Simulation summary

Calculations on MgCuGe in P4/nmm with DFT-PBE yield an incompressibility of 74 GPa.

With DFT-r2SCAN, we obtain for tetragonal Zr$_2$AsPSe$_2$ in P-4m2, tetragonal an incompressibility of 104 GPa.

With DFT-r2SCAN, we obtain for hexagonal Eu$_2$Rh$_3$Ir in P6$_3$/mmc, hexagonal an incompressibility of 148 GPa.

With DFT-r2SCAN, we obtain for scheelite SrWO$_4$ an incompressibility of 73 GPa. In experiments on it, the bulk modulus is 63 GPa (scheelite, powder, ADXRD in diamond-anvil cell).

With DFT-r2SCAN, we obtain for Sc3Al2N4 in P3m1 an incompressibility of 167 GPa.

With r2SCAN+rVV10, we obtain for tetragonal TlTaO$_4$ in I4$_1$md, tetragonal an incompressibility of 198 GPa.

With DFT-r2SCAN, we obtain for hexagonal ordered Hf$_{0.5}$Zr$_{0.5}$O in P-6, hexagonal an incompressibility of 216 GPa.

With r2SCAN+rVV10, we obtain for trigonal Cs$_3$Bi$_2$Cl$_6$F$_3$ in P-3m1, trigonal an incompressibility of 20 GPa.